Simulation summary

Crystal & Symmetry & Case & observed & Theory & Computed electronic band gap [eV] \\
\hline
Lu3AgO6 & P-1 & - & - & HSE12 & 2.90 \\
Ga5N2As3 & R3m & at 3 GPa & - & hybrid DFT (HSE06) & 0.00 \\
PtScLi & P2$_{1}$/m & - & - & HISS+SOC & 0.00 \\
barium metaantimonate (BaSb$_{2}$O$_{6}$) & P$\bar{3}$1m & - & - & DD-RSH-CAM & 6.58 \\
AgPt$_{2}$Pd$_{2}$Sr & Imm2 & - & - & hybrid DFT (HSE06) & 0.00 \\
4H-gallium monoselenide & - & +1% axial strain in the [11$\bar{2}$0] direction & GaSe (P63mc): band gap 3.5 eV (film, 1 layer, 77 K, scanning tunnelling spectroscopy) & PBEsol+D3 & 0.68 \\
Al$_{3}$PAs$_{2}$ & Imm2 & - & - & hybrid DFT (HSE06) & 2.13 \\
Zn2Si2PAs3 & C2 & +2% biaxial strain in the (001) plane & - & GW (G0W0@r²SCAN) & 1.67 \\